{"formula": "YSc3O6", "sg": "R3", "case": "+1.6% uniaxial strain along [0001]", "xc": "GGA-PBEsol", "volume [Å³ per atom]": 12.7}
{"formula": "ScP2S4I", "sg": "P4/mmm", "xc": "AM05", "volume [Å³ per atom]": 24.1}
{"formula": "Ti2MnFe", "sg": "P4/mmm", "xc": "CHGNet 0.3.0 (machine-learned potential)", "volume [Å³ per atom]": 13.1}
{"formula": "ThAsSe", "sg": "P4/nmm", "xc": "SevenNet-l3i5 (machine-learned potential)", "volume [Å³ per atom]": 24.5}
{"formula": "4H-zinc sulphide", "xc": "CHGNet 0.3.0+D3(BJ) (machine-learned potential)", "volume [Å³ per atom]": 19.6, "experiment": "volume = 19.81 Å³/atom (4-layer polytype, diffraction)"}
{"formula": "Ge2N2O", "sg": "Cmc2_1", "case": "+2% biaxial strain in the (001) plane", "xc": "GGA-PBE", "volume [Å³ per atom]": 14.9, "experiment": "unstrained Ge2N2O (Cmc21): volume = 13.68 Å³/atom (diffraction)"}
{"formula": "ordered GaTe0.5S0.5", "sg": "P-6m2", "case": "+1.5% biaxial strain in the (0001) plane", "xc": "MACE-MPA-0+D3(BJ) (machine-learned potential)", "volume [Å³ per atom]": 26.4}
{"formula": "Hg4Zn2Se3Te3", "sg": "Pm", "xc": "Stillinger-Weber (force field)", "volume [Å³ per atom]": 28.9}